gallium(III) nitride (GaN), (101̄0)-cut slab, ~8 Å thick, outermost Ga replaced by In | DFT-LDA | ionisation energy: 5.1 eV
hexagonal lithium borocarbide (LiBC) in #194, (112̄0) surface plane, 6.9 Å thick film | DFT (PBE) | ionisation energy: 4.5 eV
alpha-germanium monosulfide, 2D form, 1 layer thick | vdW-DF-cx | ionisation energy: 5.1 eV; vs measured: GeS (orthorhombic layered, Pnma): ionisation energy = 5.74 eV (XPS)
ZrV2O6H2, sheet | HSE06 hybrid DFT | ionisation energy: 8.8 eV
rhombohedral MnGeCl₆ in #146, 2D form, 1 layer thick | rev-vdW-DF2 | ionisation energy: 6.4 eV
Sn₃PbSr₂O₆, 2D form | BLYP (remark: doubtful) | ionisation energy: 1.5 eV
Sc5InN6 in C2/m, (100) surface, 20.5 Å film | DFT (PBE) | ionisation energy: 3.8 eV
Sb2Te3 in R-3m, sheet, 1 layer | r²SCAN+rVV10 | ionisation energy: 5.0 eV
CuInPI in R3m, (11-20) surface, 10.3 Å film | DFT (PBEsol) | ionisation energy: 4.7 eV
wurtzite zinc(II) selenide, (112̄0) surface plane, 4.0 Å thick film | DFT-LDA | ionisation energy: 6.2 eV; vs measured: ZnSe (F-43m): ionisation energy = 6.82 eV (vacuum-cleaved surface)
gamma-GaSe in R3m, sheet, 4 layers | r²SCAN+rVV10 (remark: doubtful) | ionisation energy: 5.5 eV; vs measured: GaSe (phase not stated): ionisation energy = 5.4 eV
orthorhombic ordered AlP₀.₅As₀.₅ in #31, (110) surface plane, 3.4 Å thick film | r2SCAN meta-GGA | ionisation energy: 6.0 eV
monoclinic ordered Cd₀.₆Hg₀.₂Zn₀.₂Te in #8, (010) surface plane, 6.8 Å thick film | PBE0@PBE | ionisation energy: 6.0 eV
cuprite (dicopper oxide), (111) surface plane, 12.1 Å thick film | r2SCAN meta-GGA | ionisation energy: 4.8 eV; vs measured: ionisation energy = 5.78 eV ((111) face, 90 K, 6 eV laser photoemission)
trigonal ordered Cd₀.₅Zn₀.₅S in #156, (112̄0) surface plane, 5.9 Å thick film | DFT (PBEsol) | ionisation energy: 6.1 eV
lonsdaleite germanium, (101̄1) surface plane, H-terminated 14.0 Å slab | DFT (PBE) | ionisation energy: 4.3 eV
orthorhombic AlGa₂As₃ in #44, (010) surface plane, 6.0 Å thick film | DFT (PBEsol) | ionisation energy: 5.2 eV
gray tin (tin), (001) surface plane, H-terminated 16.3 Å slab | DFT (PBE) | ionisation energy: 4.5 eV
trigonal ordered In₀.₇₅Al₀.₂₅N in #156, (112̄0) surface plane, 8.6 Å thick film | DFT (PBE) | ionisation energy: 5.4 eV
thortveitite-type indium disilicate, (110) surface plane, 15.6 Å thick film | DFT (PBEsol) | ionisation energy: 7.3 eV
4H-SnS2 in P63mc, sheet, 4 layers | PBE+D3 (remark: doubtful) | ionisation energy: 6.6 eV; vs measured: SnS2 (P-3m1): ionisation energy = 6.54 eV
CdAsO₃, 2D form | DFT (PBEsol) | ionisation energy: 7.3 eV
wurtzite mercuric selenide, (112̄0) surface plane, 4.4 Å thick film | DFT (PBE) | ionisation energy: 5.5 eV; vs measured: HgSe (F-43m): ionisation energy = 5.8 eV (photoelectric threshold)
tetragonal zirconium oxide (ZrO₂) in #137, (100) surface plane, 9.1 Å thick film | HSE06@PBE | ionisation energy: 6.2 eV